DFT results

| compound | space group | system | experiment | theory | atomic volume [Å³/atom] |
|---|---|---|---|---|---|
| orthorhombic SnSi₃Ge₄ | Amm2 | -3% biaxial strain in the (010) plane | - | DFT (PBEsol) | 23 |
| cubic barium metastannate | Pm3̄m | - | volume = 13.87 Å³/atom (diffraction) | optB88-vdW | 15 |
| trigonal Al₈P₃As₂Sb₃ | P3m1 | - | - | PET-MAD-S 1.6 (machine-learned potential) | 24 |
| Ti₂CSn MAX phase | - | - | - | DFT (r2SCAN) | 15 |
| orthorhombic Zn₂MgO₃ | Imm2 | - | - | vdW-DF-cx | 12 |
| orthorhombic ZnCd₂S₂Se | Imm2 | -0.8% biaxial strain in the (010) plane | - | Stillinger-Weber (force field) | 24 |
| monoclinic Ge₄S₂SeTe | Pm | -2% biaxial strain in the (001) plane | - | rev-vdW-DF2 | 23 |
| HfGe5N8 | I-4 | - | - | DFT (PBEsol) | 12 |
| tetragonal SnZnPb₃S₅ | I4mm | at 2 GPa | - | CHGNet 0.3.0 (machine-learned potential) | 24 |
| zinc-blende CdS | F-43m | -2% uniaxial strain along [001] | unstrained CdS (F-43m): volume = 24.81 Å³/atom (diffraction) | PBE+D3 | 26 |
| cubic Pd₂CoFe | Fm3̄m | - | - | PET-OMat-S (machine-learned potential) | 14 |
| antiperovskite AgCu₃N | - | - | - | DFT (PBEsol) | 12 |